Compound & Symmetry & System & measured & Functional & Result \\
\hline
WNbS4 & P-6m2 & V_Nb[0] center, 24-atom cell, from the pure elements & - & r²SCAN+D3(BJ) & ΔEf 6.0 eV \\
rhombohedral double perovskite Ba2BiTaO6 & - & Mo_Bi center, 1 in 4 & Ba2BiTaO6 (R-3): band gap 3.2 eV (film, 40 nm, optical absorption) & DFT-PBEsol & computed maximum gap around the Fermi energy 0.908 eV; computed gap between the highest occupied and lowest unoccupied levels 0.908 eV \\